Calculated properties

| formula | symmetry | system | method | remark | result | measured |
|---|---|---|---|---|---|---|
| tetragonal Pd2CoGe | I4/mmm | - | r2SCAN | - | net magnetization 0.00 μ_B/atom | - |
| tetragonal PtHg | P4/n | - | r2SCAN | - | V/N 20.2 Å^3/atom | PtHg (P4/mmm): volume = 16.88 Å³/atom (diffraction) |
| CaCd4O5 | I4/m | - | r2SCAN | - | ΔH_f -1.66 eV/atom | - |
| orthorhombic Zr2I3Br | Pmn21 | - | diffusion Monte Carlo on cohesion (with LDA's fixed nodes) | - | cohesive energy E_coh from diffusion quantum Monte Carlo 4.05 eV/atom | - |
| La5CuTi3O15 | P3c1 | bands: r2scan | r2SCAN | - | bandwidth W of the frontier d states 0.15 eV; t_max (frontier d bands) 0.023 eV; spread in frontier d-orbital energies ε_d 0.00 eV | - |
| rhombohedral palladium monotelluride | R3m | - | r2SCAN | - | theoretical density 8.55 g cm⁻³; energy relative to competing phases 5 meV atom⁻¹; cohesive energy (E_coh) 3.55 eV/atom; DOS at the Fermi level 0.42 per eV per atom | PdTe (P63/mmc): cohesive energy = 626 kJ/mol (heats of formation); PdTe (kotulskite, nickeline type, P63/mmc): density = 9.18 g/cm³ |
| WNF | P4/nmm | - | r2SCAN | - | calculated bandgap 0.00 eV | - |
| cubic Sc3VCr2CH | Fd-3m | - | r2SCAN | - | bulk modulus B 97 GPa | - |
| YMgCu4 | P63mc | - | r2SCAN | - | shear elastic modulus 45 GPa; E 118 GPa | - |
| tetragonal magnesium aluminum oxide | I-42m | (110) facet | r2SCAN | may be polar | specific surface energy 2.54 J/m2 | MgAl2O4 (spinel, Fd-3m): mean surface energy = 1.8 J/m² (surface enthalpy, derived indirectly, oxide melt solution calorimetry) |
| YV4S8 | P63/mmc | - | r2SCAN | - | ΔH_f -1.35 eV/atom | - |
| Ca2ZrS4 | Pnma | - | HSE06 | - | calculated lowest direct bandgap 1.55 eV | - |